1. ordered AlP$_{0.25}$As$_{0.25}$Sb$_{0.5}$ (P$\bar{4}$m2, tetragonal): HSE06 volume 25.3 Å³/atom
2. Ba$_{2}$TlTaO$_{6}$ (Fm$\bar{3}$m, cubic): SCAN volume 14.9 Å³/atom
3. AlSeF (C2/m, monoclinic): LDA volume 17.6 Å³/atom
4. Ba$_{2}$CaS$_{3}$ (P$\bar{3}$m1, trigonal): PET-OMAD-S (machine-learned potential) shear modulus (Hill average) 27.70 GPa, Young's modulus (Hill average) 69.73 GPa, elastic constant C11 79.56 GPa, elastic constant C12 28.36 GPa, elastic constant C13 34.33 GPa, elastic constant C33 80.95 GPa
5. CdSnCl$_{6}$ (R$\bar{3}$, rhombohedral): PBEsol mean electron mass 0.46 m_e
6. TiSi$_{3}$O$_{8}$ (Cmmm, orthorhombic): PBEsol bulk modulus 273 GPa
7. CsKSe (P4/nmm, tetragonal): WC computed smallest direct gap 1.945 eV
8. Cu3Au-type TiIr$_{3}$, pressure: 10 GPa: OFR2 volume 13.8 Å³/atom; vs measured: TiIr3 (Pm-3m) at ambient pressure: volume = 14.21 Å³/atom (diffraction)
9. Co$_{7}$Al$_{2}$ (P$\bar{3}$m1, trigonal): PBEsol+DMFT largest lasting moment of a d shell in the paramagnet 1.473 μB, largest instantaneous moment of a d shell 1.810 μB, mass enhancement of the quasiparticles 3.304
10. Ga$_{2}$Se$_{2}$S (Cm, monoclinic), (100) biaxial strain, ε = -4.5%: rVV10 lowest optical phonon at the zone centre (negative if imaginary) 20.07 cm⁻¹
11. Be$_{2}$Hg$_{5}$Te$_{7}$ (R3m, rhombohedral): HISS computed smallest direct gap 0.631 eV
12. ordered K$_{0.5}$Li$_{0.5}$CuBr$_{2}$ (I222, orthorhombic): r2SCAN (remark: without LO-TO splitting) top optical phonon 303 cm-1
13. MgZn$_{2}$SSe$_{2}$ (Cm, monoclinic): r2SCAN volume 22.7 Å³/atom
14. CsNbF$_{6}$ (R$\bar{3}$m, rhombohedral): HSE06 computed band gap 7.74 eV
15. W$_{3}$Pt$_{6}$CoCu$_{2}$ (Cmmm, orthorhombic): optB88-vdW density of states within about 0.4 eV of the Fermi level 0.760 states/eV per atom, spin polarisation near the Fermi level -33.45 %, largest spin moment on one atom 1.825 μB
16. NaLi$_{2}$P (Fm$\bar{3}$m, cubic): PBEsol transverse speed of sound in a polycrystal 3.955 km/s, elastic Debye temperature 528.2 K
17. BeHgCdTe$_{3}$ (Imm2, orthorhombic): r2SCAN computed smallest direct gap 0.991 eV
18. YInAl$_{2}$N$_{4}$ (I$\bar{4}$, tetragonal), (001) biaxial strain, ε = +3%: LDA energy relative to the unstrained cell 5.944 meV/atom, mean in-plane stress, positive in tension 2.214 GPa
19. Ca$_{2}$Rh$_{3}$In (R$\bar{3}$m, rhombohedral): HSE06 volume 19.2 Å³/atom
20. AgGaP$_{2}$S$_{6}$ (C2, monoclinic): optB88-vdW bulk modulus 34 GPa
21. B$_{2}$Al$_{2}$NAs$_{3}$ (C2, monoclinic): MS1 volume 14.8 Å³/atom
22. Y$_{2}$ZrP$_{3}$ (I4/mmm, tetragonal): PBEsol (remark: without LO-TO splitting) top optical phonon 337 cm-1
23. MnCoPtNi (Pmmm, orthorhombic), (001) biaxial strain, ε = +0.75%: PBEsol net moment 1.10 μB/atom
24. Mg$_{2}$Hg$_{4}$Te$_{5}$Se (Cm, monoclinic): PET-OMat-S (machine-learned potential) transverse speed of sound in a polycrystal 1.477 km/s, elastic Debye temperature 150.9 K